PBEsol run on NiSeO3 (Pnma), (100) surface, 11.7 Å film (remark: not the ground state) finished: net spin moment = 0.40 μB/atom
HSE06 run on Fe2Co3Ni2 (C2/m), (100) surface, 7.7-Å-thick slab finished: net spin moment = 1.96 μB/atom
r2SCAN run on CsTiTe2 (C2/c) finished: net spin moment = 0.25 μB/atom
r2SCAN run on Eu2CN2Cl2 (C2/m), (100) surface, 14.2-Å-thick slab finished: net spin moment = 2.00 μB/atom
LDA+U run on PuI3 (Cmcm) finished: net spin moment = 1.25 μB/atom
optB88-vdW run on Tl2ReCl2Br4 (C2/m), (001) surface, 17.7 Å film (remark: not the ground state) finished: net spin moment = 0.33 μB/atom
HSE06 run on Sr2MnO3Cl (P4/nmm), (100) surface, 5.8-Å-thick slab finished: net spin moment = 0.57 μB/atom
PBEsol run on MnAl2 (Fddd), (010) surface, 9.8-Å-thick slab finished: net spin moment = 0.58 μB/atom
r2SCAN run on FeTa2O6 (C2/m), (010) surface, 3.8-Å-thick slab finished: net spin moment = 0.44 μB/atom
PBEsol run on Mn2Fe2Co (R-3m), (10-11) surface, 8.4-Å-thick slab (remark: doubtful) finished: net spin moment = 0.83 μB/atom
PBEsol run on RhPt2Zn (R-3m), (10-10) surface, 7.9-Å-thick slab (remark: doubtful) finished: net spin moment = 0.00 μB/atom
PBEsol+SOC run on Mn3CuIn4 (I4/mmm) (remark: not the ground state) finished: net spin moment = 1.11 μB/atom
HISS run on Fe2Ir (C2/m), (100) surface, 16.7-Å-thick slab finished: net spin moment = 2.46 μB/atom
HSE06 run on Sc2MnRh3 (P-3m1), (10-10) surface, 11.5-Å-thick slab finished: net spin moment = 0.83 μB/atom
LDA run on PuPd2Si2 (I4/mmm), (100) surface, 8.1-Å-thick slab (remark: not the ground state) finished: net spin moment = 1.10 μB/atom
r2SCAN run on PuSi (Pnma) finished: net spin moment = 2.91 μB/atom [measured: saturation moment per atom = 0.165 μB (saturation magnetisation)]